Computed values

Within PBEsol, HfZrMoCu [F-43m] (on the lattice of HfZrMoIr) (remark: without LO-TO splitting) is found to have a highest Γ-point phonon frequency of 197 1/cm.
YScAsTe [R3m] was studied in HISS, where its mean atomic volume equals 25 Å3/atom.
Within MACE-MPA-0 (machine-learned potential), LaTaN2O [Ima2] is found to have an E_f of -2.0 eV per atom.
Within LDA, LaTiSiGe2 [I-4m2] (in the LaTiAlGe2 lattice) is found to have a density of electronic states g(E) within roughly 0.2 eV on either side of the Fermi level of 0.938 states/eV per atom.
Te4SbAs3I4 [Cm] was studied in r2SCAN+D3(BJ), where its density equals 5.511 g/cc, its nearest-neighbor distance averaged over all atoms equals 2.844 Å, its a-axis length equals 13.81 Å, its b-axis length equals 8.227 Å, its unit-cell parameter c equals 9.866 Å and its lattice parameter β (conventional cell) equals 132.8 degrees.
Ga5PSb4 [R3m] was studied in LDA, where its density of electronic states g(E) within roughly 0.2 eV on either side of the Fermi level equals 0.036 states/eV per atom.
Within TASK, MgZn3Se4 [P-43m] is found to have an average electron effective mass of 0.19 m₀.
ScPdCuGe2 [I-4m2] ((001) in-plane biaxial strain of -2.4%) was studied in HSE06, where its lowest ω_opt(Γ) (< 0 if imaginary) equals 94.70 1/cm.
Within PBEsol, BaAl2Se4 [I4/m] is found to have a Hill-averaged shear modulus G_H of 9.65 GPa, a Young's modulus E in the Hill approximation of 25.18 GPa, an elastic stiffness coefficient c11 of 42.54 GPa, an elastic stiffness coefficient c12 of 17.04 GPa and an elastic stiffness coefficient c13 of 2.90 GPa.
Sr2GeSe3 [P-3m1] was studied in r2SCAN (remark: without LO-TO splitting), where its highest Γ-point phonon frequency equals 187 1/cm.
Within r2SCAN, NaCl-type indium monophosphide ([111] axis strained uniaxially by -1.5%) (remark: without LO-TO splitting) is found to have a highest Γ-point phonon frequency of 163 1/cm. Experimentally, InP (F-43m) has a highest zone-centre phonon of 304 cm⁻¹ (at room temperature, by Raman scattering, on a single crystal).
L12 tantalum trialuminide was studied in HSE06 (remark: without LO-TO splitting), where its highest Γ-point phonon frequency equals 338 1/cm.
Within r2SCAN-L, Sc2SnSe [R-3m] (in the Sc2GeSe lattice) is found to have a density of electronic states g(E) within roughly 0.2 eV on either side of the Fermi level of 0.357 states/eV per atom and a ⟨v_F⟩ of 4.404 10⁵ m/s.
Within HSE06, Y2ScInN4 [Cmmm] (-3% uniaxial strain along [010], other dimensions held) is found to have a calculated smallest valence-to-conduction band gap at the same k-point of 1.800 eV, an E_strain of 13.36 meV per atom and an applied uniaxial stress (σ > 0 for tension) of -11.06 GPa.
Within HSE06+D3(BJ), CuYTe2 [R3m] is found to have a calculated smallest valence-to-conduction band gap at the same k-point of 1.442 eV and an orientationally averaged effective hole mass (harmonic average) of 0.374 m₀.
NiCu3Mg2 [P-3m1] was studied in PBEsol, where its elastic stiffness coefficient c33 equals 216.1 GPa, its elastic stiffness coefficient c44 equals 39.13 GPa, its Poisson's ratio (Hill) equals 0.349, its longitudinal acoustic velocity (polycrystalline average) equals 4.798 km s⁻¹, its transverse elastic wave velocity in the polycrystal equals 2.311 km s⁻¹ and its Debye temperature from elastic wave velocities equals 324.6 K.